Calculated properties

Mo2IrCu (space group Pmm2, No. 25) | r2SCAN meta-GGA | formation energy -0.05 eV atom⁻¹
NaNCO (space group R3m, No. 160) | WC | formation energy -0.95 eV atom⁻¹ [expt.: formation enthalpy = -1.05 eV/atom (298.15 K, critically evaluated thermochemical data)]
NbRuNiSi2 (space group I-4m2) | AM05 (remark: doubtful: it includes the strain energy of another functional's geometry) | formation energy -0.57 eV atom⁻¹
LiPb2Sn (space group Fm-3m) | DFT-LDA (remark: doubtful: it includes the strain energy of another functional's geometry) | formation energy -0.08 eV atom⁻¹
BPS4 (space group I-4, No. 82) | DFT (PBEsol) | formation energy -0.33 eV atom⁻¹
GaInN2 (space group P-4m2, No. 115) | PET-OMat-S (machine-learned potential) | formation energy -0.19 eV atom⁻¹
AgTlI2 (space group I4/mcm) | LAK (remark: doubtful: it includes the strain energy of another functional's geometry) | formation energy -0.75 eV atom⁻¹
collapsed tetragonal CaFe2As2 | DFT (PBEsol) | formation energy -0.60 eV atom⁻¹
TaNbP2 (space group P4/mmm) | vdW-DF-cx | formation energy -0.58 eV atom⁻¹
RePt (space group Pmma, No. 51) | DFT (PBE) | formation energy -0.05 eV atom⁻¹
BaPbW2O8 (space group I-4) | DFT-LDA | formation energy -2.59 eV atom⁻¹
In2AlPSb2 (space group I-4m2, No. 119) | DFT (PBEsol) | formation energy -0.10 eV atom⁻¹
RhNiAl2 (space group P4/mmm, No. 123) | DFT (PBE) | formation energy -0.84 eV atom⁻¹
Ta3InC (space group Pm-3m, No. 221) | r2SCAN meta-GGA | formation energy -0.07 eV atom⁻¹
MoPt (space group Pmma, No. 51) | DFT (PBE) | formation energy -0.32 eV atom⁻¹
NbAl2Ir (space group P4/mmm, No. 123) | r2SCAN meta-GGA | formation energy -0.58 eV atom⁻¹
CuIr (space group P-6m2) | vdW-DF-cx | formation energy 0.15 eV atom⁻¹
Al2PAs (space group R-3m, No. 166) | MACE-MPA-0 (machine-learned potential) | formation energy -0.28 eV atom⁻¹
BeTiSi (space group P63/mmc) | TPSS (remark: doubtful: it includes the strain energy of another functional's geometry) | formation energy -0.57 eV atom⁻¹
V3Co (space group Pm-3n) | r2SCAN meta-GGA | formation energy -0.17 eV atom⁻¹
Ta2NbC3 (space group I4/mmm, No. 139) | MACE-MPA-0 (machine-learned potential) | formation energy -0.61 eV atom⁻¹
B1 InN | r2SCAN meta-GGA | formation energy 0.07 eV atom⁻¹ [expt.: InN (P63mc): formation enthalpy = -17 kJ/mol]
AlNbC (space group R3m) | AM05 (remark: doubtful: it includes the strain energy of another functional's geometry) | formation energy -0.25 eV atom⁻¹
TaMo3N4 (space group P-6m2, No. 187) | r2SCAN+SOC | formation energy -0.69 eV atom⁻¹